Computed values

ScVO3 [R-3], (0001)-oriented surface, 9.3 Å thin film by PBEsol -> computed band gap 0.0 eV
Pt2AuGa2 [P4/mbm], (100)-oriented surface, 11.1 Å thin film by r2SCAN+D3(BJ)-ATM -> computed band gap 0.0 eV
LiCrSe2 [P-3m1], (11-20)-oriented surface, 10.9 Å thin film by MS0 -> computed band gap 0.8 eV
LaPt3Al2 [Cmcm], (110) surface, 6.3 Å film by PBEsol -> computed band gap 0.0 eV
Pb4GeSe5 [I4] by HSE06 -> computed band gap 1.0 eV; vs observed: Pb4GeSe5 (alloy, Fm-3m): band gap 0.35 eV (300 K)
SrYSe2F [P4/nmm], (100)-oriented surface, 8.1 Å thin film by mBEEF -> computed band gap 1.4 eV
Ti5In [P-62m], (10-10) surface, 17.5 Å film by HSE06 -> computed band gap 0.0 eV
TaPd5Zn4 [P4/mmm], (110)-oriented surface, 4.0 Å thin film by r2SCAN -> computed band gap 0.0 eV
La3RhAl3Sn2 [P-62m], (10-10) surface, 6.4 Å film by HSE06 -> computed band gap 0.0 eV
Au5CuSn6 [P-31m] by HSE06 -> computed band gap 0.0 eV
Au2AgIn [I-4m2], (100)-oriented surface, 4.1 Å thin film by HSEsol+SOC -> computed band gap 0.0 eV
ordered Cs0.5Rb0.5Na2As0.5P0.5 [C2] by M06-SX -> computed band gap 0.5 eV
Y3Ag2Al [C2/m] by vdW-DF3-opt2 -> computed band gap 0.0 eV
Pd8Cu [I4/mmm], (110)-oriented surface, 5.8 Å thin film by HISS -> computed band gap 0.0 eV
CdCo2F6 [P-31m] by HSEsol -> computed band gap 3.6 eV
LaCo4B4 [P42/n] by MS-PBEl -> computed band gap 0.0 eV
Cs2PdS2 [Immm], (010)-oriented surface, 7.4 Å thin film by HSE06 -> computed band gap 2.1 eV
Sr2RuGa3 [P63/mmc], (10-10)-oriented surface, 9.9 Å thin film by HSE06 -> computed band gap 0.0 eV
Co3AlSi5 [C2/c] by HSEsol -> computed band gap 0.0 eV
HfWN [P3m1] by HSE06 -> computed band gap 0.0 eV
1T-PdSe2 [P-3m1], (11-20) surface, 9.4 Å film by HSE06 -> computed band gap 0.0 eV; vs observed: bulk PdSe2 (Pbca): band gap 0.4 eV (thermal gap)
TiBi4 [C2/c] by HISS -> computed band gap 0.0 eV
NbW2Ge2Si4 [I4mm], (110)-oriented surface, 9.2 Å thin film by HISS -> computed band gap 0.0 eV
V3Cr [Immm] by vdW-DF-cx -> computed band gap 0.0 eV